Computed values

Calculations on the triclinic Ti11O18 (120) surface in #1 with DFT-r2SCAN yield a surface energy γ of 1.3 J/m^2.

Calculations on orthorhombic NaMg2F5 in #63 with DFT-r2SCAN yield a mass per unit volume of 2.71 g/cm3, a formation energy with respect to competing phases of 71 meV/atom and a cohesive energy (E_coh) of 4.67 eV atom⁻¹.

With DFT-r2SCAN, we obtain for Al2VO5 in Cmcm a volume of 10 Å³ per atom.

With DFT-r2SCAN, we obtain for Sr3Zn2As4 in C2/m a shear elastic modulus of 32 GPa and an elastic modulus (E) of 80 GPa.

Calculations on monoclinic Cu2ZrSe3 in #12 with r2SCAN+rVV10 yield a calculated bandgap energy of 0.5 eV.

With DFT-r2SCAN, we obtain for monoclinic HfTi5N4 in #12 a calculated bandgap energy of 0.0 eV.

Calculations on Cu4ZrTe4 in I-42m with DFT-r2SCAN yield a B0 of 55 GPa.

With r2SCAN+rVV10, we obtain for triclinic PbAu2F8 in #2 a shear elastic modulus of 14 GPa and an elastic modulus (E) of 38 GPa.

Calculations on hexagonal PrRh6Ge4 in #187 with DFT-r2SCAN yield a B0 of 192 GPa.

Calculations on triclinic Hg3MoO6 in #2 (wavelength: 250, thickness: 2000, diameter: 50, bias: 3, gap: HSE06, bands: semilocal) with a photodiode's simulation (drift-diffusion, with HSE06's gap and AMSET on r2SCAN's bands) yield a photodetector bandwidth of 0.64 GHz, a quantum efficiency η at λ = 250 nm of 100 %, a bandwidth-efficiency product of 0.64 GHz and a photodiode saturation current density of 42.4 A/cm².

With Meep, on r2SCAN, we obtain for tetragonal LiMg6Rh in #139 an extinction ratio of the wire grid at 193 nm of -0.3 dB and a transmission of the wire grid at 193 nm of 17 %.

With HSE06+D3, we obtain for orthorhombic As4Se3S3 in #26 a magnetization M of 0.0 μB per atom.

With Boltzmann equation in r2SCAN, with Eu's mass set to 61.7, we obtain for tetragonal Li2EuGeS4 in #121 (temperature: 300, mass of: Eu, mass: 61.7) (remark: without scattering by spins) a κl,avg (300 K, BTE, r2SCAN, mass of one element modified) of 3.72 W/(m·K), a lattice thermal conductivity along the most conductive direction at 300 K (BTE, r2SCAN, atomic mass of one element changed) of 4.02 W/(m·K), a r2SCAN BTE phonon thermal conductivity κph in the direction of poorest heat conduction at 300 K, with one element assigned a different mass of 3.12 W/(m·K), a ratio of maximum to minimum directional lattice thermal conductivity at 300 K from the Boltzmann transport equation with r2SCAN and an altered atomic mass for one element of 1.29, an isotopically pure average lattice thermal conductivity at 300 K (r2SCAN, BTE, one element's mass changed) of 3.78 W/(m·K) and a r2SCAN phonon thermal conductivity in the a direction at 300 K from Boltzmann transport theory with one element's mass artificially altered of 4.02 W/(m·K).

With a photodiode's simulation (drift-diffusion, with HSE06's gap and carriers and r2SCAN+rVV10's spectrum), we obtain for rhombohedral Bi2SeS2 in #166 a photodetector bandwidth of 6.84 GHz, a bandwidth-efficiency product of 6.83 GHz, a photodiode saturation current density of 1884.2 A/cm² and a quantum efficiency η at λ = 850 nm of 100 %.

Calculations on orthorhombic Ca2TiO4 in #61 with DFT-HSE06 yield a formation enthalpy of -3.2 eV atom⁻¹.

Calculations on Mg4Nb2O9 in P-3c1 with DFT-r2SCAN yield a volume of 11 Å³ per atom. In the lab, Mg4Nb2O9 (P-3c1) shows a volume of 10.79 Å³/atom (diffraction).